DFT results

TaAsO4 in P-1, no. 2 by r²SCAN => ratio of bulk to shear moduli (K/G) 1.29, compressional wave velocity 4.25 km s⁻¹, shear wave velocity 2.63 km s⁻¹, Debye sound velocity vD 2.90 km s⁻¹, Debye temperature 361 K, minimum lattice thermal conductivity 0.93 W/m·K
C14H12Cl2N2O in P-1 by r²SCAN+rVV10 => ratio of bulk to shear moduli (K/G) 2.82, compressional wave velocity 3.55 km s⁻¹, shear wave velocity 1.74 km s⁻¹, Debye sound velocity vD 1.96 km s⁻¹, Debye temperature 267 K, minimum lattice thermal conductivity 0.82 W/m·K
Sc2HfRu3 in P-3m1, no. 164 by r²SCAN (remark: metallic, and in good metals electrons carry most of the heat) => ratio of bulk to shear moduli (K/G) 2.28, compressional wave velocity 5.32 km s⁻¹, shear wave velocity 2.80 km s⁻¹, Debye sound velocity vD 3.13 km s⁻¹, Debye temperature 366 K, minimum lattice thermal conductivity 0.94 W/m·K
Mg4VN4 in P-1, no. 2 by r²SCAN => ratio of bulk to shear moduli (K/G) 1.80, compressional wave velocity 8.47 km s⁻¹, shear wave velocity 4.78 km s⁻¹, Debye sound velocity vD 5.32 km s⁻¹, Debye temperature 700 K, minimum lattice thermal conductivity 2.0 W/m·K
LaAgOS in P4/nmm, no. 129 by r²SCAN => ratio of bulk to shear moduli (K/G) 2.09, compressional wave velocity 4.47 km s⁻¹, shear wave velocity 2.42 km s⁻¹, Debye sound velocity vD 2.70 km s⁻¹, Debye temperature 302 K, minimum lattice thermal conductivity 0.73 W/m·K
Na3N in Pm-3m, no. 221 by r²SCAN+rVV10 (remark: metallic, and in good metals electrons carry most of the heat) => ratio of bulk to shear moduli (K/G) 1.88, compressional wave velocity 5.56 km s⁻¹, shear wave velocity 3.10 km s⁻¹, Debye sound velocity vD 3.45 km s⁻¹, Debye temperature 347 K, minimum lattice thermal conductivity 0.75 W/m·K
NbN in P-62m, no. 189 by r²SCAN (remark: metallic, and in good metals electrons carry most of the heat) => ratio of bulk to shear moduli (K/G) 1.69, compressional wave velocity 8.32 km s⁻¹, shear wave velocity 4.79 km s⁻¹, Debye sound velocity vD 5.31 km s⁻¹, Debye temperature 702 K, minimum lattice thermal conductivity 2.0 W/m·K; vs measured: NbN (hexagonal epsilon-NbN, P63/mmc): longitudinal speed of sound 8.77 km/s (ceramic, 300 K, ultrasonic interferometry), transverse speed of sound 4.91 km/s (ceramic, 300 K, ultrasonic interferometry); NbN (phase not stated): Debye temperature 309 K
La2Sc in C2/m, no. 12 by r²SCAN (remark: metallic, and in good metals electrons carry most of the heat) => ratio of bulk to shear moduli (K/G) 1.42, compressional wave velocity 3.26 km s⁻¹, shear wave velocity 1.97 km s⁻¹, Debye sound velocity vD 2.18 km s⁻¹, Debye temperature 200 K, minimum lattice thermal conductivity 0.38 W/m·K
V5Cr4Pd in P4/mmm by r²SCAN (remark: metallic, and in good metals electrons carry most of the heat) => ratio of bulk to shear moduli (K/G) 2.56, compressional wave velocity 5.36 km s⁻¹, shear wave velocity 2.72 km s⁻¹, Debye sound velocity vD 3.04 km s⁻¹, Debye temperature 384 K, minimum lattice thermal conductivity 1.1 W/m·K
Ca3AgIn3Si2 in P-62m, no. 189 by r²SCAN (remark: metallic, and in good metals electrons carry most of the heat) => ratio of bulk to shear moduli (K/G) 1.43, compressional wave velocity 4.72 km s⁻¹, shear wave velocity 2.84 km s⁻¹, Debye sound velocity vD 3.14 km s⁻¹, Debye temperature 328 K, minimum lattice thermal conductivity 0.71 W/m·K
La4SiBiTe2 in P2/m by r²SCAN+rVV10 (remark: metallic, and in good metals electrons carry most of the heat) => ratio of bulk to shear moduli (K/G) 1.77, compressional wave velocity 3.95 km s⁻¹, shear wave velocity 2.24 km s⁻¹, Debye sound velocity vD 2.49 km s⁻¹, Debye temperature 230 K, minimum lattice thermal conductivity 0.45 W/m·K
GaTaO4 in Pbcn, no. 60 by r²SCAN => ratio of bulk to shear moduli (K/G) 2.02, compressional wave velocity 7.12 km s⁻¹, shear wave velocity 3.89 km s⁻¹, Debye sound velocity vD 4.33 km s⁻¹, Debye temperature 588 K, minimum lattice thermal conductivity 1.7 W/m·K
C10H10Br2O2 in Cc, no. 9 by r²SCAN+rVV10 => ratio of bulk to shear moduli (K/G) 2.58, compressional wave velocity 2.95 km s⁻¹, shear wave velocity 1.49 km s⁻¹, Debye sound velocity vD 1.68 km s⁻¹, Debye temperature 226 K, minimum lattice thermal conductivity 0.68 W/m·K
C10H11ClN2O2S in P-1, no. 2 by r²SCAN+rVV10 => ratio of bulk to shear moduli (K/G) 2.16, compressional wave velocity 3.56 km s⁻¹, shear wave velocity 1.90 km s⁻¹, Debye sound velocity vD 2.13 km s⁻¹, Debye temperature 291 K, minimum lattice thermal conductivity 0.87 W/m·K
Mn2Pd3Au6 in C2/m, no. 12 by r²SCAN (remark: metallic, and in good metals electrons carry most of the heat) => ratio of bulk to shear moduli (K/G) 3.73, compressional wave velocity 3.73 km s⁻¹, shear wave velocity 1.66 km s⁻¹, Debye sound velocity vD 1.87 km s⁻¹, Debye temperature 220 K, minimum lattice thermal conductivity 0.61 W/m·K
Ti2O2F3 in Cc by r²SCAN+U => ratio of bulk to shear moduli (K/G) 2.00, compressional wave velocity 6.84 km s⁻¹, shear wave velocity 3.74 km s⁻¹, Debye sound velocity vD 4.18 km s⁻¹, Debye temperature 551 K, minimum lattice thermal conductivity 1.6 W/m·K
Y3Ta2N6 in I4/mmm, no. 139 by r²SCAN (remark: metallic, and in good metals electrons carry most of the heat) => ratio of bulk to shear moduli (K/G) 2.10, compressional wave velocity 6.28 km s⁻¹, shear wave velocity 3.39 km s⁻¹, Debye sound velocity vD 3.78 km s⁻¹, Debye temperature 470 K, minimum lattice thermal conductivity 1.3 W/m·K
bixbyite-type Tm2S3 by r²SCAN => ratio of bulk to shear moduli (K/G) 2.35, compressional wave velocity 4.41 km s⁻¹, shear wave velocity 2.30 km s⁻¹, Debye sound velocity vD 2.57 km s⁻¹, Debye temperature 264 K, minimum lattice thermal conductivity 0.60 W/m·K
La6NiGe2 in P-62m, no. 189 by r²SCAN (remark: metallic, and in good metals electrons carry most of the heat) => ratio of bulk to shear moduli (K/G) 2.20, compressional wave velocity 3.51 km s⁻¹, shear wave velocity 1.87 km s⁻¹, Debye sound velocity vD 2.09 km s⁻¹, Debye temperature 204 K, minimum lattice thermal conductivity 0.43 W/m·K
In2Se2S in I41md, no. 109 by r²SCAN+rVV10 => ratio of bulk to shear moduli (K/G) 2.66, compressional wave velocity 2.66 km s⁻¹, shear wave velocity 1.33 km s⁻¹, Debye sound velocity vD 1.50 km s⁻¹, Debye temperature 139 K, minimum lattice thermal conductivity 0.29 W/m·K
WCoSi in Pnma, no. 62 by r²SCAN (remark: metallic, and in good metals electrons carry most of the heat) => ratio of bulk to shear moduli (K/G) 2.04, compressional wave velocity 6.12 km s⁻¹, shear wave velocity 3.33 km s⁻¹, Debye sound velocity vD 3.71 km s⁻¹, Debye temperature 478 K, minimum lattice thermal conductivity 1.3 W/m·K
YPd3Al2 in P63/mmc, no. 194 by r²SCAN (remark: metallic, and in good metals electrons carry most of the heat) => ratio of bulk to shear moduli (K/G) 2.22, compressional wave velocity 5.21 km s⁻¹, shear wave velocity 2.76 km s⁻¹, Debye sound velocity vD 3.09 km s⁻¹, Debye temperature 356 K, minimum lattice thermal conductivity 0.90 W/m·K
Ni4Rh in I4/mmm, no. 139 by r²SCAN (remark: metallic, and in good metals electrons carry most of the heat) => ratio of bulk to shear moduli (K/G) 2.03, compressional wave velocity 6.13 km s⁻¹, shear wave velocity 3.34 km s⁻¹, Debye sound velocity vD 3.73 km s⁻¹, Debye temperature 494 K, minimum lattice thermal conductivity 1.4 W/m·K
Li3NdSb2 in P-3m1, no. 164 by r²SCAN => ratio of bulk to shear moduli (K/G) 1.29, compressional wave velocity 4.26 km s⁻¹, shear wave velocity 2.63 km s⁻¹, Debye sound velocity vD 2.90 km s⁻¹, Debye temperature 306 K, minimum lattice thermal conductivity 0.67 W/m·K
C9H8BrNO2 in P-1, no. 2 by r²SCAN+rVV10 => ratio of bulk to shear moduli (K/G) 2.72, compressional wave velocity 3.38 km s⁻¹, shear wave velocity 1.68 km s⁻¹, Debye sound velocity vD 1.88 km s⁻¹, Debye temperature 260 K, minimum lattice thermal conductivity 0.80 W/m·K
Y2MgIrO6 in P21/c, no. 14 by r²SCAN => ratio of bulk to shear moduli (K/G) 2.44, compressional wave velocity 6.28 km s⁻¹, shear wave velocity 3.23 km s⁻¹, Debye sound velocity vD 3.62 km s⁻¹, Debye temperature 479 K, minimum lattice thermal conductivity 1.4 W/m·K
Ba8Pd3Pt2 in C2/m, no. 12 by r²SCAN (remark: metallic, and in good metals electrons carry most of the heat) => ratio of bulk to shear moduli (K/G) 2.18, compressional wave velocity 2.36 km s⁻¹, shear wave velocity 1.26 km s⁻¹, Debye sound velocity vD 1.41 km s⁻¹, Debye temperature 121 K, minimum lattice thermal conductivity 0.23 W/m·K
Cr2Ni3Rh4 in C2/m, no. 12 by r²SCAN (remark: metallic, and in good metals electrons carry most of the heat) => ratio of bulk to shear moduli (K/G) 1.79, compressional wave velocity 5.88 km s⁻¹, shear wave velocity 3.33 km s⁻¹, Debye sound velocity vD 3.70 km s⁻¹, Debye temperature 473 K, minimum lattice thermal conductivity 1.3 W/m·K
AgTiS2 in P63/mmc by r²SCAN (remark: metallic, and in good metals electrons carry most of the heat) => ratio of bulk to shear moduli (K/G) 3.06, compressional wave velocity 4.86 km s⁻¹, shear wave velocity 2.32 km s⁻¹, Debye sound velocity vD 2.60 km s⁻¹, Debye temperature 289 K, minimum lattice thermal conductivity 0.74 W/m·K
Sc2AlGe2 in P4/mbm by r²SCAN (remark: metallic, and in good metals electrons carry most of the heat) => ratio of bulk to shear moduli (K/G) 1.56, compressional wave velocity 6.20 km s⁻¹, shear wave velocity 3.65 km s⁻¹, Debye sound velocity vD 4.04 km s⁻¹, Debye temperature 458 K, minimum lattice thermal conductivity 1.1 W/m·K
LaIrF7 in P21/c by r²SCAN => ratio of bulk to shear moduli (K/G) 1.76, compressional wave velocity 3.53 km s⁻¹, shear wave velocity 2.01 km s⁻¹, Debye sound velocity vD 2.23 km s⁻¹, Debye temperature 264 K, minimum lattice thermal conductivity 0.66 W/m·K
W2Rh9Ga in P4/mmm, no. 123 by r²SCAN (remark: metallic, and in good metals electrons carry most of the heat) => ratio of bulk to shear moduli (K/G) 1.86, compressional wave velocity 5.94 km s⁻¹, shear wave velocity 3.32 km s⁻¹, Debye sound velocity vD 3.70 km s⁻¹, Debye temperature 457 K, minimum lattice thermal conductivity 1.2 W/m·K